Compound & Symmetry & Theory & Volume [Å³/atom] & experimental value \\
\hline
ordered AgAuTe$_{0.5}$Se$_{0.5}$ & Cmm2 & vdW-DF3-opt1 & 24.9 & - \\
ordered Zr$_{0.5}$Ti$_{0.5}$Ge$_{0.5}$Si$_{1.5}$ & C2 & PET-OMat-S (machine-learned potential) & 16.0 & - \\
InAsSSe3 & P1 & DFT (PBEsol) & 27.1 & - \\
Ti$_6$AgSb$_2$ & P$\bar{6}$2m & HSE06 hybrid DFT & 18.1 & - \\
Ca2PdInN & P4/mmm & r2SCAN meta-GGA & 19.9 & - \\
CaCu$_2$SiS$_4$ & I$\bar{4}$2m & r2SCANh & 19.6 & - \\
InGa$_2$Sb$_3$ & Imm2 & DFT (PBEsol) & 30.5 & - \\
orthorhombic YInO$_3$ & - & r2SCAN+D3(BJ)-ATM & 12.8 & YInO3 (P63cm): volume 13.86 Å³/atom (diffraction) \\
LiIn$_2$BiI$_6$ & R3 & r2SCAN meta-GGA & 45.6 & - \\
Sc$_2$MoC$_2$ & C2/c & r2SCAN meta-GGA & 14.0 & - \\
GaAlN2 & R3m & DFT (PBEsol) & 10.9 & - \\
HfTaSi & Ima2 & r2SCAN meta-GGA & 17.1 & - \\
Ag$_3$As$_{11}$ & Cm & r2SCAN meta-GGA & 25.0 & - \\
CaRhAl & P$\bar{6}$2m & DFT (PBEsol) & 18.6 & - \\
Ca$_3$In$_2$Ga & Cmmm & r2SCAN meta-GGA & 27.0 & - \\
AgTlSnClF$_5$ & P1 & DFT (PBEsol) & 20.5 & - \\